Simulation summary

Task: estimate the HSE06 hybrid DFT result for MgZn2S3 [I-4m2] (at 2 GPa).
Answer: calculated bandgap energy 3.8 eV

Q: What does HSE06 hybrid DFT give for orthorhombic Cd2Mg2STe3 [Pmm2, no. 25]?
A: The calculated E_g (direct) is 1.971 eV.

Q: What does mBEEF give for tetragonal YLa2Al [I-4m2, no. 119] (remark: doubtful: the average over energy may be far from the value at the Fermi level itself, and can even change the other way)?
A: The mean density of states in a window of roughly ±0.2 eV centred on E_F is 1.308 states/eV per atom.

Q: What does HSE06 hybrid DFT give for B2PAs [Pmc21]?
A: The calculated bandgap energy is 1.5 eV.

Q: What does PET-OMAD-S (machine-learned potential) give for cubic ordered Sr0.75Ca0.25Se [Pm-3m, no. 221]?
A: The V/N is 29 Å^3/atom.

Q: What does r2SCAN0 give for orthorhombic Mg5S3SeTe [Imm2, no. 44] (at 2 GPa)?
A: The calculated E_g (direct) is 3.934 eV.

Q: What does AM05 give for monoclinic Al2Sc2InYN6 [Cm, no. 8]?
A: The calculated bandgap energy is 1.0 eV.

Q: What does DFT (PBEsol) give for monoclinic Ac4N2Se2O [Cm, no. 8]?
A: The direction-averaged optical dielectric constant is 6.185 and the n_∞ (orientational average) is 2.487.

Q: What does DFT (PBEsol) give for tetragonal Ga7As5Sb2 [I-4m2, no. 119]?
A: The compression modulus is 63 GPa.

Task: estimate the AM05 result for cubic Rh4TiHf3As4 [P-43m, no. 215].
Answer: formation energy -0.9 eV per atom

Task: estimate the PET-OMat-S (machine-learned potential) result for cubic Ti3SiC [Pm-3m, no. 221].
Answer: compression modulus 154 GPa

Q: What does HSE06 hybrid DFT give for tetragonal Ni4AuPdRh2Ge4 [I4mm, no. 107]?
A: The V/N is 13 Å^3/atom.

Task: estimate the HSE06 hybrid DFT result for orthorhombic palladium diantimonide [Pnnm, no. 58] (+1.2% uniaxial strain along [010]).
Answer: V/N 24 Å^3/atom
As measured, unstrained PdSb2 (Pa-3) has a volume of 22.51 Å³/atom (diffraction).

Q: What does DFT (PBEsol) give for tetragonal MgGeSb2 [I-42d, no. 122]?
A: The V/N is 31 Å^3/atom.

Q: What does r2SCAN meta-GGA give for rutile SnO2 [P42/mnm]?
A: The G_VRH is 98.87 GPa, the VRH Young's modulus is 256.0 GPa, the elastic tensor component C11 is 256.3 GPa, the elastic tensor component C12 is 175.8 GPa and the elastic tensor component C13 is 151.2 GPa.
When SnO2 (P42/mnm) is measured, the shear modulus is 101.8 GPa (cassiterite (rutile structure), 298 K, isotropic average), the Young's modulus is 263 GPa (298 K), the C11 is 261.7 GPa (cassiterite (rutile structure), 298 K), the C12 is 177.2 GPa (cassiterite (rutile structure), 298 K) and the C13 is 155.5 GPa (cassiterite (rutile structure), 298 K).

Task: estimate the TASK result for tetragonal InAuSc2 [P4/mmm, no. 123] (at 1 GPa).
Answer: mean density of states in a window of roughly ±0.2 eV centred on E_F 0.557 states/eV per atom

Task: estimate the r2SCAN meta-GGA result for orthorhombic CuNb5 [Cmmm, no. 65] (on the lattice of V5Cu).
Answer: nearest-neighbor distance averaged over all atoms 2.482 Å and mean distance between the Nb site and its first-shell neighbors 2.718 Å

Task: estimate the GW (G0W0 from r2SCAN) result for triclinic Zn2Ag4Si2Se3S5 [P1, no. 1] (+4.5% uniaxial strain along [100]).
Answer: calculated E_g (direct) 2.456 eV

Task: estimate the r2SCAN meta-GGA result for monoclinic HgMg2Te3 [Cc, no. 9].
Answer: directionally averaged hole effective mass (harmonic mean) 0.346 m_0

Q: What does LAK give for RbCdClBr2 [P21/m] (-1.5% biaxial strain in the (001) plane)?
A: The calculated bandgap energy is 3.8 eV.

Task: estimate the DFT-LDA result for tetragonal ordered Sn0.25Ge0.75S2 [P-4, no. 81] (on the lattice of SnGe3Se8).
Answer: calculated bandgap energy 2.0 eV

Q: What does HSE06 hybrid DFT give for tetragonal NiLaO2 [P4/mmm, no. 123] (-3% biaxial strain in the (100) plane, other dimensions held)?
A: The calculated bandgap energy is 0.0 eV.

Task: estimate the HSE06 hybrid DFT result for tetragonal In3AgAs2S2 [P-4m2, no. 115] (at 1.5 GPa) (remark: without LO-TO splitting).
Answer: highest Γ-point phonon frequency 300 cm-1

Q: What does EAM (force field) give for Ta2FeCoPt4 [Cmmm] (remark: without LO-TO splitting)?
A: The highest Γ-point phonon frequency is 222 cm-1.

Task: estimate the DFT-LDA result for SiGe3N4 [Pm].
Answer: V/N 14 Å^3/atom

Q: What does PBE0-1/3 give for orthorhombic Li2GeSSe2 [Cmc21, no. 36]?
A: The frequency of the lowest Γ-point optical mode (negative values denote imaginary frequencies) is 58.20 cm-1.

Q: What does DFT (PBEsol) give for tetragonal Al2GaIn2Sb5 [I-4m2, no. 119] (remark: without LO-TO splitting)?
A: The highest Γ-point phonon frequency is 320 cm-1.

Q: What does MACE-MPA-0 (machine-learned potential) give for hexagonal Sn5Sr [P6/mmm, no. 191]?
A: The V/N is 29 Å^3/atom.

Q: What does WC give for orthorhombic Au2RbPSe4 [I222, no. 23]?
A: The formation energy is -0.3 eV per atom.

Task: estimate the N12 result for monoclinic AlZnCa [C2/m, no. 12].
Answer: formation energy -0.3 eV per atom

Q: What does DFT (PBEsol) give for trigonal GaRb2AgF6 [P-3m1, no. 164]?
A: The formation energy is -2.4 eV per atom.

Task: estimate the MS1 result for tetragonal GaAgCuBO4 [I-4, no. 82].
Answer: calculated bandgap energy 0.0 eV